Measurements on GaSe (phase not stated) find an ionisation energy of 5.4 eV. HSE06+D3(BJ) predicts that a nanosheet of β-gallium(II) selenide (#194) (3 layers) has an E_vac − E_VBM of 5.7 eV. HSE06 gives a neutral Zr-on-Hf antisite (Zr_Hf) (site 1 of 2) in ordered Hf0.75Zr0.25O2 (#25) (48-atom cell) a calculated widest gap in the density of states around EF of 6.085 eV and a calculated energy separation between the highest filled and lowest empty states of 6.085 eV. As measured, SiO2 (amorphous) has an ionisation energy of 9.4 eV. HSE06 gives silicon dioxide(100) (#33) (10.3 Å film) an E_vac − E_VBM of 8.1 eV. PET-OMAD-S (machine-learned potential) gives a neutral Zr-on-vanadium antisite (Zr_V) in C15 ZrV2 (#227) (24-atom cell, V-rich) an energy of formation of 0.3 eV. r²SCAN gives As incorporated on the S sublattice (As_S) (site 2 of 2) in Cd3SSe2 (#146) (1 in 4) a calculated widest gap in the density of states around EF of 0.989 eV and a calculated energy separation between the highest filled and lowest empty states of 0.000 eV. PBE+SOC predicts that a nanosheet of In3Al3Se4Te2 has a calculated energy gap of 1.6 eV. PBEsol gives the neutral Kr interstitial (Kr_i) in ordered Ta0.5Nb0.5P (#8) (36-atom cell) a calculated energy separation between the highest filled and lowest empty states of 0.000 eV. r²SCAN predicts that ditungsten boride(101) (#140) (3.6 Å film) has a surface energy γ of 3.4 J m-2. r²SCAN gives the (11-20) surface of Zn2SSe (P3m1) (7.9 Å film) (remark: doubtful: it includes the strain energy of another functional's geometry) a surface energy γ of 0.4 J m-2. r²SCAN predicts that the (11-20) surface of TiV3Al2C2 (P3m1) (7.3 Å film) (remark: doubtful: it includes the strain energy of another functional's geometry) has a surface energy γ of 2.9 J m-2. PBE predicts that ordered Mg0.75Zn0.25O(11-20) (#166) (7.6 Å film) has a surface energy γ of 1.9 J m-2. PBE gives a neutral Ga-on-As antisite (Ga_As) in CuAu-type In0.5Ga0.5As (under +1.5% of biaxial strain in the (001) plane, 32-atom cell, from the pure elements) an energy of formation of 1.8 eV. PBE gives MgLa6In(010) (#8) (3.8 Å film) an average nearest-neighbour interatomic distance of 3.320 Å, a film thickness (nucleus to nucleus) of 2.405 Å and a min. internuclear distance of 3.239 Å. PBE predicts that Ta2V3Si(10-10) (#194) (4.3 Å film) has a calculated energy gap of 0.0 eV. Measurements on Cd0.25Zn0.75S (alloy, P63mc) find a band gap of 3.2 eV (film, optical absorption). PBE gives ordered Cd0.25Zn0.75S (#156) a calculated widest gap in the density of states around EF of 1.526 eV and a calculated energy separation between the highest filled and lowest empty states of 1.526 eV. PBEsol gives Ge incorporated on the Si sublattice (Ge_Si) (next to 6 Co and 3 Pd) in CoPdSi (#189) (1 in 9) a density of states N(E) averaged over approximately EF ± 0.4 eV of 0.813 states/eV per atom, a spin polarization around the Fermi energy of -31.47 % and a maximum site-projected spin moment of 0.490 μB. HSE06 predicts that KPd2O3 (#166) has a calculated widest gap in the density of states around EF of 1.768 eV and a calculated energy separation between the highest filled and lowest empty states of 1.768 eV. PBE gives magnesium metasilicate(100) (#12) (15.5 Å film) a conduction band minimum below the vacuum level of 3.2 eV. r²SCAN gives a nanosheet of MoTeSe a hole conductivity effective mass (directional harmonic mean) of 0.613 m0. PBE predicts that I incorporated on the S sublattice (I_S) (next to 6 Mg) in Cd4Mg2S3Se3 (#164) (1 in 9) (remark: doubtful) has a substitution energy E_sub of 0.7 eV. PBEsol gives a (0001) film of Mg3Au (about 8 Å thick) a length of lattice vector a of 4.646 Å, an average nearest-neighbour interatomic distance of 2.753 Å and a height difference Δz between the highest and lowest atoms of 6.920 Å. r²SCAN gives Hf3Nb5C5N3 (Amm2) a density of states N(E) averaged over approximately EF ± 0.4 eV of 0.290 states/eV per atom. MACE-MPA-0 (machine-learned potential) predicts that CdHgAsI (#160) has a mean atomic volume of 36 A^3/atom. MACE-MPA-0 (machine-learned potential) predicts that the (100) surface of Ti4CN (I-4m2) (4.2 Å film) has a surface energy γ of 2.0 J m-2.